With HSE03, we obtain for Mg2HgZn2Se5 (R3m) an electron effective mass of 0.13 m_e.

With HSE06 hybrid DFT, we obtain for NbRu4CuAl4 (Amm2) a calculated bandgap of 0.00 eV.

Calculations on SrMgZn2F8 (Cmmm, orthorhombic) with HSEsol yield a calculated bandgap of 7.12 eV.

Calculations on Nb3Au2 (I4/mmm, tetragonal) with HSEsol yield a D(E) averaged from about 0.4 eV below to about 0.4 eV above E_F of 0.492 states/eV per atom.

With r²SCAN-L, we obtain for a substitutional Ir impurity at the Si site (IrSi) in AlB2-type YSi2 (x_Ir = 6.25%) a D(E) averaged from about 0.4 eV below to about 0.4 eV above E_F of 0.407 states/eV per atom.

With r²SCAN+SOC, we obtain for a substitutional Sc impurity at the vanadium site (Sc_V) in C15 TaV2 (1-in-16 replacement) a D(E) averaged from about 0.4 eV below to about 0.4 eV above E_F of 1.250 states/eV per atom.

Calculations on a neutral N interstitial (N_i) in LaZrNO2 (Pnma, orthorhombic) (40 atoms per supercell) with HSE06 hybrid DFT yield a calculated largest spacing between adjacent energy levels near the Fermi level of 2.116 eV, a calculated energy gap between occupied and unoccupied states of 2.116 eV, a total magnetic moment per cell of 1 μ_B and a maximum site-projected spin moment of 0.230 μ_B. Experiment gives undoped LaZrNO2 (Pnma) a band gap of 2.8 eV.

Calculations on a substitutional As impurity at the Sb site (AsSb) (next to 4 Al) in ordered Ga0.25Al0.75Sb (Amm2, orthorhombic) (1-in-16 replacement) with DFT (PBEsol) yield a substitutional energy of -0.51 eV.